DFT results

With r2SCAN+rVV10, we obtain for Zr2Sn2SSe7 (P3m1, no. 156) (on the lattice of Sn2Pt2SSe7) a theoretical band-gap energy of 0.2 eV.
With GLLB-SC, we obtain for Mg4CBr4 (I4/mmm, no. 139) (at 1.5 GPa) a me* of 0.21 m_0.
With rev-vdW-DF2, we obtain for Mo2S3Te (P3m1, no. 156) a theoretical min. direct gap of 0.905 eV.
Calculations on BaPbHf2O6 (P4/mmm) (+1.6% biaxial strain in the (001) plane, other dimensions held) with PBEsol yield a total energy per atom referenced to zero strain of 8.877 meV/atom and a mean in-plane normal stress in the tension-positive convention of 6.392 GPa.
With PBE, we obtain for delafossite CrPdO2 (+1.2% shear strain between [0001] and [1-100]) (remark: not the ground state) a theoretical band-gap energy of 0.0 eV. In experiments on unstrained CrPdO2 (R-3m), the band gap is 0 eV (a metal, no gap).
With PET-OMAD-S (machine-learned potential), we obtain for Ba2AsSbS6 (Fm-3m, no. 225) an E_form of -0.9 eV/atom.
With MACE-MPA-0 (machine-learned potential), we obtain for Zr3HfSi4 (Pm, no. 6) a lowest ω_opt(Γ) (< 0 if imaginary) of 86.25 cm⁻¹.
Calculations on NiCo3Fe (Cm, no. 8) (-1.5% biaxial strain in the (001) plane) with PET-OMat-S (machine-learned potential) yield a total energy per atom referenced to zero strain of 4.383 meV/atom and a mean in-plane normal stress in the tension-positive convention of -4.345 GPa.
Calculations on CuRuTaTi (P4mm, no. 99) with rSCAN yield a near-Fermi-level density of states (DOS, window half-width ≈ 0.2 eV) of 0.518 states/eV per atom and a mean Fermi speed of 2.814 10⁵ m/s.
With WC, we obtain for Cr2ZrHf2N5 (I4/mmm, no. 139) a near-Fermi-level density of states (DOS, window half-width ≈ 0.2 eV) of 0.391 states/eV per atom, a near-EF spin polarization of 24.32 % and a max. atomic spin moment ms of 2.230 Bohr magnetons.
Calculations on zinc-blende ZnS (+1.6% uniaxial strain along [111]) with WC yield a volume of 19 A^3/atom. As measured, unstrained ZnS (F-43m) has a volume of 20.51 Å³/atom (diffraction).
Calculations on Cs2PtF6 (P-3m1) with PBE (remark: without LO-TO splitting) yield a highest optical phonon frequency at Γ of 544 cm⁻¹. As measured, Cs2PtF6 (P-3m1) has a highest zone-centre phonon of 590.7 cm⁻¹ (low-temperature Raman).
With PBE, we obtain for MoZrO5 (Pm, no. 6) (-0.5% biaxial strain in the (010) plane) a hole conductivity effective mass (directional harmonic mean) of 1.976 m_0, a total energy per atom referenced to zero strain of 0.821 meV/atom and a mean in-plane normal stress in the tension-positive convention of -1.511 GPa.
Calculations on W2S3Se (P3m1, no. 156) with LDA (remark: doubtful: it includes the strain energy of another functional's geometry) yield an E_form of -0.9 eV/atom.
With PBE, we obtain for HfSiO4 (I41/amd) a volume of 11 A^3/atom. When HfSiO4 (I41/amd) is measured, the volume is 10.73 Å³/atom (diffraction).
Calculations on Ti2TaBa3O9 (P4/mmm, no. 123) (-4.5% uniaxial strain along [100]) with SevenNet-l3i5 (machine-learned potential) yield a total energy per atom referenced to zero strain of 22.43 meV/atom and a longitudinal stress in uniaxial tension (+) or compression (−) of -12.06 GPa.
With PBEsol, we obtain for MgZn2O3 (P63mc) (on the lattice of CdZn2O3) a mean NN distance of 2.033 Å and a Mg-site bond length averaged over the 4 nearest neighbours of 2.040 Å.
With PBEsol, we obtain for LaFeO3 (Pnma) (+2.25% biaxial strain in the (010) plane) a net spin moment of 0.6 μB/atom. In experiments on unstrained LaFeO3 (orthorhombic perovskite, Pnma), the saturation moment per atom is 0.0088 μB (single crystal, in a saturating field, weak ferromagnetic moment of canted antiferromagnet).
Calculations on SnGeO4 (Pnc2, no. 30) with HSE06@PBE yield a theoretical band-gap energy of 3.1 eV.
With PET-MAD-S 1.6 (machine-learned potential), we obtain for a sheet of MoSe2 (remark: without LO-TO splitting) a highest optical phonon frequency at Γ of 351 cm⁻¹.
With PET-OMAD-S (machine-learned potential), we obtain for B1 zinc oxide a ΔE relative to the WZ phase of 111.2 meV/atom.
Calculations on ZrHfC2 (P4/mmm, no. 123) with rSCAN yield a near-Fermi-level density of states (DOS, window half-width ≈ 0.2 eV) of 0.119 states/eV per atom.
With revTPSS, we obtain for sudburyite (palladium antimonide) (P63/mmc, no. 194) (+4.5% biaxial strain in the (10-10) plane) a theoretical band-gap energy of 0.0 eV. In the lab, unstrained PdSb (B8_1, P63/mmc) shows a band gap of 0 eV (a metal, no gap).
Calculations on Zn3CdO4 (Pm, no. 6) (+3% biaxial strain in the (001) plane) with HSE06 (remark: doubtful: it includes the strain energy of another functional's geometry) yield a total energy per atom referenced to zero strain of 23.72 meV/atom.
With PBE, we obtain for MgS (P63mc) a theoretical min. direct gap of 3.490 eV.
Calculations on VBC (P-6m2) (+2.4% biaxial strain in the (11-20) plane) with LDA yield a near-Fermi-level density of states (DOS, window half-width ≈ 0.2 eV) of 0.616 states/eV per atom, a mean Fermi speed of 4.003 10⁵ m/s, a total energy per atom referenced to zero strain of 10.02 meV/atom and a mean in-plane normal stress in the tension-positive convention of 9.578 GPa.
Calculations on lanthanum niobate (P-4m2, no. 115) with r2SCAN yield an E_form of -3.0 eV/atom.
With HSE06@PBE, we obtain for MgZnSn2O6 (Pm) (+1.5% uniaxial strain along [010], other dimensions held) a theoretical band-gap energy of 2.1 eV.
With r2SCAN+rVV10, we obtain for 211 MAX phase AlZr2C (-3% biaxial strain in the (0001) plane) a theoretical band-gap energy of 0.0 eV.
With PBE, we obtain for Ga4Ni3Pt (R3, no. 146) (+1.5% biaxial strain in the (0001) plane) a theoretical band-gap energy of 0.0 eV.
With PET-OMAD-S (machine-learned potential), we obtain for Ga3Al2Sb5 (Imm2) a volume of 29 A^3/atom.
With LAK, we obtain for Hg2BaAs2 (I4/mmm, no. 139) (-1.2% uniaxial strain along [110]) a near-Fermi-level density of states (DOS, window half-width ≈ 0.2 eV) of 0.294 states/eV per atom.